monoclinic Al5BN3P3 (No. 8), external pressure of 6 GPa / PBEsol / lattice constant a: 12.33 Å / lattice constant b: 3.292 Å / lattice constant c: 8.134 Å / density: 2.947 g/cm³ / mean distance to the nearest neighbour: 1.924 Å / shortest distance from Al to its first shell of neighbours: 1.826 Å
rhombohedral MoMn (No. 166) / PBEsol (remark: not the ground state) / density of states within about 0.2 eV of the Fermi level: 1.425 states/eV per atom / mean Fermi velocity: 3.670 10⁵ m/s / spin polarisation near the Fermi level: -3.19 % / largest spin moment on one atom: 0.663 μB / energy relative to the Cmmm structure: 243.4 meV/atom
trigonal AlB2N2P (No. 156) / r2SCAN / volume: 9.6 Å³ per atom
gray As, under uniaxial strain of -1.2% in the [1-100] direction / PBE+D4 / energy relative to the unstrained cell: 0.988 meV/atom / uniaxial stress, positive in tension: -1.189 GPa
orthorhombic MnFe2Pd4Ni5 (No. 25), +1.2% (100) biaxial strain / r2SCAN / density of states within about 0.4 eV of the Fermi level: 0.558 states/eV per atom / spin polarisation near the Fermi level: -49.65 % / largest spin moment on one atom: 3.958 μB
HfSn2S5Se, freestanding sheet, strained +0.75% along both in-plane axes / PBEsol (remark: doubtful) / ionization potential: 6.36 eV
trigonal ordered Cd0.5Hg0.5S (No. 156) / Stillinger-Weber (force field) / volume: 25.0 Å³ per atom
4H-SiC, under uniaxial strain of +1.6% in the [1-100] direction / non-SCC DFTB (tight binding) / energy relative to the unstrained cell: 3.542 meV/atom / uniaxial stress, positive in tension: 6.524 GPa
orthorhombic TiCo2NiSi2 (No. 31) / SevenNet-l3i5 (machine-learned potential) / volume: 12.0 Å³ per atom
Al2CTe (R3m), +1.5% shear strain between [1-100] and [0001] / PBE / calculated band gap: 0.00 eV
cubic perovskite SrZrO3 / LDA / volume: 13.8 Å³ per atom [observed: SrZrO3 (Pnma): volume 13.79 Å³/atom (diffraction)]
hexagonal ordered Ta0.2Nb0.8P (No. 187) / LDA (remark: doubtful: it includes the strain energy of another functional's geometry) / energy of formation: -1.10 eV per atom
hexagonal AlBNAs (No. 187), (0001)-plane biaxial strain: +1%, cell clamped out of plane / LDA / calculated smallest direct gap: 0.837 eV
tetragonal GeInGaSe4 (No. 119) / r2SCAN / density of states at the Fermi level: 0.268 states/eV per atom
gamma-CuBr / r2SCAN / bulk modulus: 51 GPa [observed: bulk modulus 36.6 GPa (powder, high-pressure neutron diffraction)]
trigonal Te, under uniaxial strain of +2.4% in the [0001] direction / PET-MAD-S 1.6 (machine-learned potential) / lowest optical phonon at the zone centre (negative if imaginary): 80.34 cm⁻¹
trigonal Ge2Si (No. 156) / LDA / elastic constant C33: 178.6 GPa / elastic constant C44: 53.96 GPa / Poisson's ratio (Hill average): 0.207 / Vickers hardness (empirical estimate): 9.005 GPa / longitudinal speed of sound in a polycrystal: 5.939 km/s / transverse speed of sound in a polycrystal: 3.612 km/s
Cd3Zn3S5Se (P3m1) / MACE-MPA-0 (machine-learned potential) / bulk modulus: 54 GPa
CoFe (I41/amd) / PBEsol / density of states within about 0.2 eV of the Fermi level: 1.183 states/eV per atom / mean Fermi velocity: 2.476 10⁵ m/s / spin polarisation near the Fermi level: -39.61 % / largest spin moment on one atom: 2.438 μB / Drude plasma energy (mean over directions): 5.928 eV / Drude plasma energy (in the basal plane): 5.997 eV [observed: Fe0.5Co0.5 (B2, Pm-3m): ordered moment 3 μB (for Fe, ordered alloy, approximate value, polarised neutron diffraction)]
monoclinic HfSSe (No. 10) / B3LYP / calculated band gap: 1.71 eV
trigonal Au2Ga2Se3Te (No. 156) / HSE06 / calculated band gap: 0.00 eV
TaNbN2 (Pmmn) / r2SCAN+rVV10 / density of states within about 0.2 eV of the Fermi level: 0.406 states/eV per atom
monoclinic TiO (No. 12) / LDA / density of states within about 0.2 eV of the Fermi level: 0.387 states/eV per atom
SnSi2GeO8 (P2) / PBE+D3(BJ) (remark: doubtful: it includes the strain energy of another functional's geometry) / energy of formation: -2.08 eV per atom